First-principles data

Within PET-OMat-S (machine-learned potential), Ni2CuSn (Amm2) (+3.38% shear strain between [010] and [001]) is found to have an energy relative to the unstrained cell of 2.269 meV/atom and a shear stress of 1.634 GPa.
Within PBEsol, SiTi (Fm-3m) is found to have a volume of 16.0 Å³ per atom.
Within GW (G0W0 from PBEsol), wurtzite lithium fluoride is found to have a computed smallest direct gap of 12.02 eV. As measured, LiF (Fm-3m) has a band gap of 14.2 eV (single crystal, direct).
rock salt scandium nitride (Fm-3m) (under biaxial strain of +3% in the (001) plane, other dimensions fixed) was studied in PBE, where its mean distance to the nearest neighbour equals 2.255 Å, its shortest distance from N to its first shell of neighbours equals 2.255 Å and its longest distance from N to its first shell of neighbours equals 2.323 Å.
hexagonal chromium disilicide was studied in r2SCAN (remark: without LO-TO splitting), where its top optical phonon equals 492 cm⁻¹. In experiments on it, the highest zone-centre phonon is 456 cm⁻¹ (the highest Raman-active mode, at 295 K, by Raman spectroscopy, on a single crystal).
tantalum dioxide (I41/amd) was studied in LDA, where its volume equals 11.4 Å³ per atom. Measurements on TaO2 (I41/a) find a volume of 11.31 Å³/atom (diffraction).
InCuS2 (P3m1) (at the lattice parameters of ScCuS2) was studied in HSEsol, where its computed band gap equals 1.29 eV. In the lab, unstrained InCuS2 (I-42d) shows a band gap of 1.53 eV (bulk).
Within PBEsol, a two-dimensional structure of HfSn2SSe5 (biaxial in-plane strain ε = -1.5%) is found to have a computed smallest direct gap of 0.912 eV.